First-principles data

## BaMgOPo (space group P63mc), +3% biaxial strain in the (0001) plane
PBEsol+D3(BJ)-ATM+SOC results
remark: without LO-TO splitting
highest zone-center phonon frequency: 621 cm⁻¹

## InAl3N3Sb (space group Pm)
rMS-RPBEl results
volume: 17 Å³ per atom

## BaIrSiO6 (space group P312), [11-20] axis strained uniaxially by +2%
SevenNet-l3i5 (machine-learned potential) results
remark: without LO-TO splitting
highest zone-center phonon frequency: 695 cm⁻¹

## Hf2Si (space group I4/mcm), ε_biax = +1.2% in the (001) plane
LDA results
density of states within about 0.2 eV of the Fermi level: 0.398 states/eV per atom
energy relative to the unstrained cell: 4.932 meV/atom
mean in-plane stress, positive in tension: 3.739 GPa

## Hf3S2Se3Te (space group P3m1)
HSE12s+SOC results
density of states within about 0.2 eV of the Fermi level: 0.153 states/eV per atom

## BaCdO2 (space group Pnma)
r²SCAN results
volume: 17 Å³ per atom
measured: volume 16.86 Å³/atom (diffraction)

## Mg2PtPd (space group I4/mmm)
SCAN+rVV10 results
formation energy: -0.9 eV per atom

## Sc3MoRu4 (space group P4/mmm)
SevenNet-0 (machine-learned potential) results
formation energy: -0.5 eV per atom

## CuAl2-type AgIn2, at 0.5 gigapascals
r²SCAN results
remark: without LO-TO splitting
highest zone-center phonon frequency: 166 cm⁻¹

## ordered Sn0.25Ge0.75O (space group P1), ε_biax = +0.75% in the (001) plane
rVV10 results
lowest optical phonon at the zone centre (negative if imaginary): 86.41 cm⁻¹

## HgBiOTe (space group C2)
MACE-MPA-0 (machine-learned potential) results
formation energy: -0.6 eV per atom

## V2MoRu (space group P4/mmm)
MACE-MPA-0 (machine-learned potential) results
formation energy: -0.2 eV per atom

## Mg2CdTeO6 (space group R3)
DD-PBE0 results
computed smallest direct gap: 4.888 eV

## CrAl (space group Cmcm)
HSE06 results
remark: doubtful: it relaxed to a cell whose proportions differ from the given one's by over 8%
volume: 17 Å³ per atom

## ScZrW4 (space group F-43m), -1.5% biaxial strain in the (111) plane
r2SCAN+SOC results
volume: 18 Å³ per atom

## Hf2MoPt (space group Fm-3m)
PBEsol+DMFT results
largest lasting moment of a d shell in the paramagnet: 0.000 μB
largest instantaneous moment of a d shell: 1.641 μB
mass enhancement of the quasiparticles: 1.022

## Li4BaN2 (space group I41/amd)
PBEsol results
volume: 15 Å³ per atom

## LiGaTe2 (space group I4/mcm)
PET-OMAD-S (machine-learned potential) results
lowest optical phonon at the zone centre (negative if imaginary): -74.97 cm⁻¹

## CaAl2O4 (space group Cmcm)
PBEsol results
transverse speed of sound in a polycrystal: 5.447 km/s
elastic Debye temperature: 850.0 K

## MgNiO2 (space group Pmmm)
PBEsol+DMFT results
largest lasting moment of a d shell in the paramagnet: 1.874 μB
largest instantaneous moment of a d shell: 1.905 μB

## InGaSe3 (space group Cc)
PBEsol results
elastic Debye temperature: 193.6 K

## SrCaNH (space group R3m)
r²SCAN results
formation energy: -0.9 eV per atom

## Zn3GeAl (space group P6_3mc)
r²SCAN results
volume: 16 Å³ per atom

## Sr2MnTeO6 (space group Fm-3m)
HSE12 results
remark: not the ground state
largest spin moment on one atom: 4.396 μB